Calculated properties

crystal  space group  method  remark  computed band gap [eV]  measured
NaGeSbTe3  P3m1  HSE06 hybrid DFT  -  1.15  -
GaAlSiO5  P-1  r2SCAN meta-GGA  -  5.22  -
ordered K0.5Na0.5MgH3  Fm-3m  HSE06 hybrid DFT  -  3.84  -
Sb2Te5O16F8  P21/c  HSE06+D3  -  3.38  -
SmRu2Al2B  P4/mmm  r2SCAN meta-GGA  4f levels left out  0.00  -
TbNiGa2  Cmcm  r2SCAN meta-GGA  4f levels left out  0.00  -
LiRh2Ge  Fm-3m  DFT (PBEsol)  -  0.00  -
TiSn2O4  P42/mbc  HSE06 hybrid DFT  -  1.95  band gap = 1.5 eV (powder, surface photovoltage spectroscopy)
TaOI2  C2/m  r²SCAN+rVV10  -  1.11  -
Zn2P2S6  C2/m  HSE06 hybrid DFT  -  3.11  band gap = 3.5 eV
Au3I2Br  Cmme  HSE06 hybrid DFT  -  2.10  -
Rb2LiAlCl6  Fm-3m  HSE06 hybrid DFT  -  5.52  -